Simulation summary

cobalt phosphosulfide in Pmn21, #31; r2SCAN; lattice constant a: 3.373 Å; lattice constant b: 4.440 Å; lattice constant c: 5.390 Å
α-lead dioxide in Pbcn, #60, point defect Sc_Pb, sublattice concentration 1/8; r2SCAN; lattice constant a: 4.960 Å; lattice constant b: 6.009 Å; lattice constant c: 5.480 Å; mean distance from the doped site to its 6 nearest neighbours: 2.113 Å; change in volume per atom: -0.691 %
Ag8As in I4/mmm, #139; r2SCAN; lattice constant a: 8.766 Å; lattice constant c: 4.091 Å; density: 9.909 g/cm³; mean distance to the nearest neighbour: 2.897 Å; shortest distance between two atoms: 2.893 Å
SrIn5 in P6/mmm, #191; r2SCAN; lattice constant a: 5.206 Å; lattice constant c: 7.092 Å; density: 6.602 g/cm³; mean distance to the nearest neighbour: 3.160 Å; shortest distance between two atoms: 3.005 Å
ordered Hf0.5Ti0.5GeO4 in P2, #3; r2SCAN; lattice constant a: 4.554 Å; lattice constant b: 5.452 Å; lattice constant c: 4.906 Å
Cs2ZnPo2 in C2/c, #15, point defect K_Cs, sublattice concentration 1/12; r2SCAN; lattice constant a: 10.87 Å; lattice constant b: 15.56 Å; lattice constant c: 7.374 Å; mean distance from the doped site to its 8 nearest neighbours: 3.824 Å; change in volume per atom: -1.202 %
HfSn3S7Te in P3m1, #156; r²SCAN+D3(BJ); lattice constant a: 3.699 Å; lattice constant c: 24.26 Å
Sr2Sn2Bi, (110) surface slab, ~9 Å thick, indexed on the ordered crystal's axes; PBEsol; lattice constant a: 4.526 Å; lattice constant b: 8.250 Å; mean distance to the nearest neighbour: 3.147 Å; height between the outermost atoms: 7.039 Å
Co2Pt3Ni4 in C2/m, #12, point defect Ag_Pt (next to 3 Co, 7 Ni and 2 Pt), sublattice concentration 1/12; r2SCAN; lattice constant a: 11.04 Å; lattice constant b: 3.595 Å; lattice constant c: 5.909 Å; mean distance from the doped site to its 12 nearest neighbours: 2.639 Å; change in volume per atom: 0.321 %
GeAsSe, point defect P_As in a sheet, sublattice concentration 1/12; r2SCAN; lattice constant a: 3.842 Å; lattice constant b: 6.915 Å; height between the outermost atoms: 3.497 Å; mean distance from the doped site to its 3 nearest neighbours: 2.365 Å; change in area per atom: -0.489 %
LaTeCl in P4/nmm, #129; PBEsol; lattice constant a: 4.477 Å; lattice constant c: 8.203 Å; density: 6.100 g/cm³; mean distance to the nearest neighbour: 3.074 Å; mean distance from La to its 9 nearest neighbours: 3.163 Å; vs expt.: a = 4.517, c = 8.274 Å (X-ray diffraction)
D022 TaPd3 in I4/mmm, Ca substituting for Pd (site 2 of 2), 1 in 27; r2SCAN; lattice constant a: 3.903 Å; lattice constant c: 8.126 Å; mean distance from the doped site to its 12 nearest neighbours: 2.870 Å; change in volume per atom: 1.924 %
SrAu3 in R-3m, #166; r2SCAN; lattice constant a: 4.697 Å; lattice constant c: 15.14 Å; density: 11.69 g/cm³; mean distance to the nearest neighbour: 2.884 Å; shortest distance between two atoms: 2.788 Å
Zn2In3 in P63/mmc; r2SCAN; lattice constant a: 4.486 Å; lattice constant c: 12.90 Å
Ti2ZnSn in P4/mmm; r2SCAN; lattice constant a: 4.052 Å; lattice constant c: 4.153 Å
K3ReC4N4O2 in P-1, B substituting for C (site 1 of 2), 1 in 8; HSE06; lattice constant a: 6.461 Å; lattice constant b: 7.049 Å; lattice constant c: 7.561 Å; mean distance from the doped site to its nearest neighbour: 1.304 Å; change in volume per atom: 1.099 %
beta-V2O5 in P21/m; HSE06+D3; lattice constant a: 6.273 Å; lattice constant b: 3.524 Å; lattice constant c: 7.396 Å; density: 3.695 g/cm³; mean distance to the nearest neighbour: 1.679 Å; β of the conventional cell: 89.64 °; vs expt.: a = 7.102, b = 3.567, c = 6.274 Å (powder X-ray diffraction, on the paper's own axes); V2O5 (Pmmn): density = 3.35 g/cm³ (298 K)
G-phase MnAl12, point defect Co_Mn, sublattice concentration 1/4; r2SCAN; lattice constant a: 7.414 Å; mean distance from the doped site to its 12 nearest neighbours: 2.656 Å; change in volume per atom: -0.051 %
antiperovskite Ca3SnO in Pm-3m, #221, point defect C_O, sublattice concentration 1/8; r2SCAN; lattice constant a: 4.842 Å; mean distance from the doped site to its 6 nearest neighbours: 2.418 Å; change in volume per atom: 1.441 %
AlB2-type TaB2 in P6/mmm, Te substituting for B, 1 in 16; r2SCAN; lattice constant a: 3.176 Å; lattice constant c: 3.508 Å; mean distance from the doped site to its 3 nearest neighbours: 2.180 Å; change in volume per atom: 12.11 %
Co2Ni in I41/amd; PBEsol; lattice constant a: 3.473 Å; lattice constant c: 20.67 Å; density: 9.407 g/cm³; mean distance to the nearest neighbour: 2.434 Å; shortest distance between two atoms: 2.434 Å
ordered InTe0.5Se0.25S0.25 in R3m, #160, point defect Bi_Te (site 1 of 2), sublattice concentration 1/8; r²SCAN+D3(BJ); lattice constant a: 4.118 Å; lattice constant c: 51.72 Å; mean distance from the doped site to its 3 nearest neighbours: 2.917 Å; change in volume per atom: -0.173 %
SrSnGeO5 in C2/c, Pb substituting for Sn, 1 in 4; r2SCAN; lattice constant a: 6.941 Å; lattice constant b: 9.383 Å; lattice constant c: 7.344 Å; mean distance from the doped site to its 6 nearest neighbours: 2.168 Å; change in volume per atom: 1.342 %
Sc3FeGa3Sn2 in P-62m; r2SCAN; lattice constant a: 6.994 Å; lattice constant c: 4.069 Å; density: 6.139 g/cm³; mean distance to the nearest neighbour: 2.614 Å; shortest distance between two atoms: 2.550 Å